| crystal | space group | system | functional | remark | calculated VBM–CBM gap [eV] | measured |
|---|---|---|---|---|---|---|
| Cs2PtP2 | Cmcm | - | SCAN | - | 1.01 | - |
| CHfNTi | #160 | - | LDA | - | 0.00 | - |
| In₂O₃S₃Si₂ | #1 | +1% strain applied along the [001] axis | rev-vdW-DF2 | - | 1.65 | - |
| HfK₂PbTe₄ | #10 | - | rSCAN | - | 0.57 | - |
| In5N2PAs2 | R3m | +1.6% biaxial strain in the (0001) plane | r2SCAN | - | 0.00 | - |
| chalcopyrite copper indium telluride | - | -2% strain applied along the [100] axis | HISS | - | 1.42 | unstrained CuInTe2 (I-42d): band gap 0.95 eV |
| ordered Ge₀.₇₅Si₀.₂₅O₂ | #10 | - | HSE12s | - | 4.88 | - |
| AlAs₄B₃ | #160 | under 10 GPa pressure | MN15-L | doubtful: so small a gap may close between the k-points | 0.03 | - |
| SnV | #191 | - | WC | - | 0.00 | - |
| C₄CdHgN₄S₂Se₂ | #5 | - | HSE06 | - | 3.39 | - |
| ScAlN2 | P-4m2 | +1% biaxial strain in the (110) plane | HSE06 | - | 3.35 | - |
| AsAuSr₂ | #225 | - | HSE06 | - | 0.80 | - |
| CdP2 | Pna21 | - | DD-RSH-CAM | - | 2.10 | CdP2 (phase not stated): band gap 1.93 eV (approximate) |
| chalcopyrite silver indium sulfide | - | uniaxial strain ∥ [100]: +2%, transverse dimensions constant | HISS | - | 2.07 | unstrained AgInS2 (chalcopyrite, I-42d): band gap 1.9 eV |
| SSeZr | #156 | (0001) in-plane biaxial strain of +2% | vdW-DF | - | 0.99 | unstrained SSeZr (alloy, P-3m1): band gap 1.32 eV (optical absorption) |
| Mg₂TiO₄ (magnesium orthotitanate) | #164 | - | HSE06 | - | 6.05 | - |
| Mo₄Nb₂TaTi | #166 | - | HSE06 | - | 0.00 | - |
| KTlHfF6 | P312 | - | HSE06 | - | 6.09 | - |
| GeSiWZr | #25 | - | v2-sregTM | - | 0.00 | - |
| CaO (calcium oxide) | - | - | SCAN | - | 4.20 | band gap 7.0 eV |
| AlGa₃N₂Sb₂ | #35 | - | r²SCAN-L | - | 0.00 | - |
| Cu₃In₂O₆Sc | #12 | - | TASK | - | 1.93 | - |
| ordered GaP₀.₂₅Sb₀.₇₅ | #156 | same cell size and shape as In₄PSb₃ | TASK | - | 0.00 | - |
| Ta2PdSb3 | P-4m2 | - | HISS | - | 0.00 | - |
| Pb₂SSe₂Sn₂Te | #47 | - | optB86b-vdW | - | 0.00 | - |
| CoNbO₃ | #148 | - | HSE06 | not the ground state | 1.28 | - |
| YIrAl2 | Cmcm | - | HSE06 | - | 0.00 | - |
| CdMgPbTe₄Zn | #10 | same cell size and shape as MgPbCdSnTe₄ | PBEsol | - | 0.00 | - |
| AsGaN₂Sb₂ | #156 | - | HSE06 | - | 0.72 | - |
| Au₄InY | #65 | - | optB86b-vdW | - | 0.00 | - |
| Ta₅V | #65 | (010) in-plane biaxial strain of +1.5% | HISS | - | 0.00 | - |
| AuCu3Hg4 | P4/mmm | on the lattice of AuCu3Zn4 | SG4 | - | 0.00 | - |